Calculated properties

In2Al4N3As3 in P3m1 was studied in DFT-HSE06, where its V/N equals 17.7 Å³ per atom. lanthanum yttrium palladium oxide (LaY3Pd4O10) in Pm (+2.4% biaxial strain in the (001) plane) was studied in DFT-r2SCAN, where its V/N equals 13.1 Å³ per atom. magnesium zirconium nitride (MgZrN2) in R-3m was studied in B1WC, where its V/N equals 11.2 Å³ per atom. Within DFT-PBEsol, SrCa3Pt intermetallic in Pm-3m is found to have a V/N of 35.9 Å³ per atom. Within DFT-r2SCAN, rubidium platinum selenide (Rb2PtSe2) in Immm is found to have a V/N of 29.5 Å³ per atom. Within r2SCAN+SOC, La3GeSeS in C2 is found to have a V/N of 28.5 Å³ per atom. Within vdW-DF3-opt1, Pt2S2ClF3 in P1 is found to have a V/N of 17.7 Å³ per atom. rubidium indium gallium sulfide (Rb2InGaS4) in P2/m was studied in DFT-PBEsol, where its V/N equals 23.4 Å³ per atom. Cu2Ga2SSe3 in C2 was studied in DFT-PBEsol, where its V/N equals 20.6 Å³ per atom. ScCl2Br in C2/m was studied in HSE06+D3, where its V/N equals 28.6 Å³ per atom. Within PET-OMat-S+D3(BJ) (machine-learned potential), Ga5P4As in Imm2 is found to have a V/N of 20.7 Å³ per atom. Within PET-OMAD-S (machine-learned potential), GeSi5 in P3m1 (-2.25% biaxial strain in the (0001) plane) is found to have a V/N of 19.7 Å³ per atom. Experimentally, HfPt (Pm-3m) has a volume of 16.85 Å³/atom (diffraction). Within DFT-PBEsol, HfPt in Pmma is found to have a V/N of 17.7 Å³ per atom. Within PET-OMAD-S (machine-learned potential), Ta3VW4 intermetallic in P4/mmm is found to have a V/N of 16.0 Å³ per atom. TiCoAg intermetallic in I4mm was studied in PET-OMat-S (machine-learned potential), where its V/N equals 14.8 Å³ per atom. strontium aluminum carbide (SrAl2C2) in P-3m1 (+1% biaxial strain in the (0001) plane) was studied in PET-OMat-S (machine-learned potential), where its V/N equals 14.6 Å³ per atom. Within HSE06+D3, PF5 in P63/mmc (at 1 GPa) is found to have a V/N of 12.7 Å³ per atom. CaRu2GeAs in I4mm was studied in r2SCAN+SOC, where its V/N equals 18.0 Å³ per atom. CuNCO in Cmcm was studied in r2SCAN+D3(BJ), where its V/N equals 12.3 Å³ per atom. MgMnPd4Au2N2 in I4/mmm was studied in DFT-PBEsol (remark: not the ground state), where its V/N equals 13.6 Å³ per atom. Within DFT-PBEsol, InGaBAlP4 in Pm (-1.2% uniaxial strain along [001]) is found to have a V/N of 18.9 Å³ per atom. Within DFT-PBEsol, Ru2Rh intermetallic in I4/mmm is found to have a V/N of 13.4 Å³ per atom. Within DFT-PBEsol, LaLuAg2Cu2Zn6 in Imm2 (+1.6% biaxial strain in the (010) plane) is found to have a V/N of 17.1 Å³ per atom. Within PET-OMAD-S (machine-learned potential), Mo4SiC2P in P-6m2 is found to have a V/N of 12.4 Å³ per atom.